Calculated properties

Compound  Symmetry  Method  Remark  Result  experiment
InF3  R-3c  PBE0  -  a-axis lattice constant 5.631 Å; unit-cell parameter c 14.373 Å  a = 5.419, c = 14.43 Å (VF3 type)
PtSe2  P-3m1  revPBE  it relaxed far from the starting structure  a-axis lattice constant 3.771 Å; unit-cell parameter c 8.731 Å  a = 3.724, c = 5.062 Å (trigonal, C6)
bromellite (BeO)  -  PBEsol  -  a-axis lattice constant 2.697 Å; unit-cell parameter c 4.379 Å  a = 2.695, c = 4.39 Å (wurtzite)
thenardite-type Cd2SiO4  -  AM05  -  a-axis lattice constant 6.030 Å; unit-cell parameter b 9.883 Å; unit-cell parameter c 11.804 Å  a = 6.011 Å (single crystal, single-crystal X-ray diffraction, on the paper's own axes)
vacancy-ordered double perovskite Cs2SnBr6  Fm-3m  PBE  -  a-axis lattice constant 11.252 Å  a = 10.826 Å (cubic vacancy-ordered perovskite, powder XRD)
Ba3MgTa2O9  P-3m1  BLYP  -  a-axis lattice constant 5.887 Å; unit-cell parameter c 7.231 Å  a = 5.782, c = 7.067 Å (trigonal)
hexagonal YInO3  P63cm  HSE06  -  a-axis lattice constant 6.278 Å; unit-cell parameter c 12.247 Å  a = 6.26, c = 12.249 Å (hexagonal YMnO3 type)
ZrSiS  P4/nmm  OFR2  -  a-axis lattice constant 3.542 Å; unit-cell parameter c 8.066 Å  a = 3.544, c = 8.055 Å (tetragonal layered, powder XRD)
β-Bi2Mo2O9  -  optB88-vdW  -  a-axis lattice constant 11.923 Å; unit-cell parameter b 10.874 Å; unit-cell parameter c 16.900 Å; angle β between lattice vectors a and c 134.66 °  -
CaZn2  Imma  PBE0  -  a-axis lattice constant 4.624 Å; unit-cell parameter b 7.395 Å; unit-cell parameter c 7.579 Å  a = 4.591, b = 7.337, c = 7.667 Å (on the paper's own axes)
ReCl3  R-3m  HSEsol  it relaxed far from the starting structure  a-axis lattice constant 10.107 Å; unit-cell parameter c 23.172 Å  a = 10.33, c = 20.36 Å (diffraction)
Na2Te  Fm-3m  AM05  -  a-axis lattice constant 7.313 Å  a = 7.32 Å (CaF2 type)
monticellite (CaMgSiO4)  Pnma  r2SCAN+D4  -  a-axis lattice constant 11.049 Å; unit-cell parameter b 6.350 Å; unit-cell parameter c 4.804 Å  a = 11.11, b = 6.389, c = 4.828 Å (diffraction, on the paper's own axes)
B2 LuPd  -  optB88-vdW  -  a-axis lattice constant 3.429 Å  a = 3.415 Å (CsCl type)
wolframite-type MnMoO4  -  PBE+D3  D3 may have made this false  a-axis lattice constant 4.700 Å; unit-cell parameter b 5.726 Å; unit-cell parameter c 4.954 Å; angle β between lattice vectors a and c 90.65 °  -
Cs2Hg3S4  Ibam  r2SCAN-L  -  a-axis lattice constant 6.319 Å; unit-cell parameter b 11.799 Å; unit-cell parameter c 14.540 Å  a = 6.278, b = 11.601, c = 14.431 Å (293 K, diffraction, on the paper's own axes)
kagome metal CsTi3Bi5  -  MS2  -  a-axis lattice constant 5.757 Å; unit-cell parameter c 9.623 Å  -
CsCl-type CsI  Pm-3m  revTPSS  -  a-axis lattice constant 4.613 Å  a = 4.57 Å (298 K)
β-FeSi2  -  optB88-vdW  -  a-axis lattice constant 9.930 Å; unit-cell parameter b 7.774 Å; unit-cell parameter c 7.837 Å  a = 9.863, b = 7.791, c = 7.833 Å (diffraction, on the paper's own axes)
CeB4  P4/mbm  rVV10  -  a-axis lattice constant 7.201 Å; unit-cell parameter c 4.099 Å  a = 7.205, c = 4.09 Å (UB4 type, X-ray diffraction)
3R-CuGaO2  -  revTPSS  -  a-axis lattice constant 2.977 Å; unit-cell parameter c 17.267 Å  a = 2.977, c = 17.171 Å (delafossite)
cotunnite-type SnCl2  Pnma  optB88-vdW  -  a-axis lattice constant 7.773 Å; unit-cell parameter b 4.401 Å; unit-cell parameter c 9.255 Å  a = 7.793, b = 4.43, c = 9.207 Å (diffraction, on the paper's own axes)
Yb2Ni12P7  P-6  LDA  -  a-axis lattice constant 8.860 Å; unit-cell parameter c 3.567 Å  a = 9.051, c = 3.658 Å (diffraction)
GdAg2  I4/mmm  rev-vdW-DF2  -  a-axis lattice constant 3.744 Å; unit-cell parameter c 9.284 Å  a = 3.743, c = 9.352 Å (diffraction)